Computed values

Q: What does HSE06 give for B3 magnesium telluride (+1% uniaxial strain along [110])?
A: The computed band-gap energy is 3.21 eV.
Measurements on unstrained MgTe (F-43m) find a band gap of 3.6 eV.

Q: What does HSE06 give for SrCu4Ag (R3m)?
A: The computed band-gap energy is 0.00 eV.

Q: What does HSE06+D3 give for 3R-MoSe2 (R3m) (+1% uniaxial strain along [1-100])?
A: The computed band-gap energy is 1.43 eV.
When MoSe2 (3-layer polytype, R3m) is measured, the optical gap is 1.4 eV (nanostructure, 2 layers, 4 K, photoluminescence).

Task: estimate the HSE06 result for Sr3BAsO3 (No. 194).
Answer: computed band-gap energy 2.79 eV

Task: estimate the HSE06 result for Co2AlSi (No. 71).
Answer: computed band-gap energy 0.00 eV

Task: estimate the SCAN result for fluorite-type PtSn2 (No. 225) (+2.4% biaxial strain in the (110) plane, other dimensions held).
Answer: computed band-gap energy 0.00 eV

Task: estimate the HSE06 result for double perovskite strontium aluminum niobate (+1.5% uniaxial strain along [111]).
Answer: computed band-gap energy 4.45 eV

Q: What does HISS+SOC give for barium disilicide (No. 186)?
A: The computed band-gap energy is 0.00 eV.
In experiments on BaSi2 (Pnma), the band gap is 1.3 eV.